Computed values

crystal & symmetry & system & observed & method & theoretical band gap [eV] \\
\hline
Rh & Fm-3m & uniaxial strain ε = +2.4% along [111] & unstrained Rh (Fm-3m): band gap 0 eV (a metal, no gap) & DFT-LDA & 0.00 \\
Pt$_{2}$Pb$_{3}$ & P-3m1 & - & - & HSE06 hybrid DFT & 0.00 \\
TeO$_{2}$ & Ima2 & - & TeO2 (P41212): optical gap 3.5 eV & HSE06 hybrid DFT & 3.89 \\
C$_{10}$H$_{8}$BrN$_{3}$O$_{2}$ & P2$_{1}$/m & under biaxial strain of -2% in the (001) plane & - & HSE06+D3(BJ) & 3.27 \\
BaScCuS$_{3}$ & Cmcm & - & optical gap 2.06 eV (at an unstated temperature, by diffuse reflectance, on a powder) & r2SCANh & 1.71 \\
HfZrO$_{6}$ & Pm & - & - & DFT-LDA & 3.16 \\
KFeS$_{3}$ & R-3m & - & - & r2SCAN meta-GGA & 0.00 \\
Pb$_{3}$MoO$_{6}$ & C2/m & under biaxial strain of -2% in the (001) plane & - & HSE06 hybrid DFT & 2.03 \\